First-principles data

Formula & Space group & System & Method & Result & measured \\
\hline
NaLiV2Cl6 & P312, trigonal & - & r2SCAN+U & calculated band gap 3.24 eV & - \\
Lu3InSe6 & Pm, monoclinic & - & r2SCAN+rVV10 & enthalpy of formation -1.69 eV/atom & - \\
KLi6AsS2 & R-3m, rhombohedral & - & r²SCAN & volume per atom 16.7 Å³ per atom & - \\
Li2EuO2 & P-3m1, trigonal & - & r²SCAN & modulus of rigidity 60.6 GPa; E-modulus 147 GPa & - \\
MgMnF4 & P2/c & - & HSE06 & spin-alignment-induced bandgap narrowing in HSE06 0.27 eV; E_g (HSE06, FM) 5.22 eV & - \\
TlPrTe2 & R-3m, rhombohedral & - & PBE & calculated density 6.63 g cm⁻³; E_hull (compound itself excluded from the hull) -42 meV per atom & density 6.76 g/cm³ (α-NaFeO2 type, X-ray density) \\
arsenic (As) & I41/amd, tetragonal & - & PBE & net magnetization 0.00 Bohr magnetons per atom & - \\
OH2I3Cl & P21, monoclinic & - & r2SCAN+D4 & volume per atom 27.6 Å³ per atom & - \\
CaPtCd2 & Cmcm, orthorhombic & - & r²SCAN & modulus of rigidity 22 GPa; E-modulus 61 GPa & - \\
In2TeS & R3m & start: r²SCAN & G₀W₀@r2SCAN & G0W0-corrected r2SCAN minimum direct band gap 1.08 eV; G₀W₀/r²SCAN gap difference E_g(direct) − E_g(fundamental) 0.00 eV & - \\
CdPoO3 & R3c & - & PBEsol & calculated E_g (direct) 2.41 eV & - \\
ScNbFeSi2 & C2/m, monoclinic & - & r²SCAN & calculated band gap 0.00 eV & - \\
Ca2ZnN2 & I4/mmm, tetragonal & - & DD-RSH-CAM with spin-orbit coupling & calculated band gap 2.09 eV & optical gap 1.6 eV (roughly, an indirect gap, at 300 K, by diffuse reflectance, on a polycrystal) \\
sodium fluoroberyllate (Na2BeF4) & P-3m1, trigonal & - & r²SCAN & calculated band gap 7.46 eV & - \\
NaV2SiO6 & C2, monoclinic & - & r2SCAN+U & net magnetization 0.30 Bohr magnetons per atom & - \\
Zr6NiSn2 & P-62m & no spin & r²SCAN & modulus of rigidity 56 GPa; E-modulus 146 GPa & - \\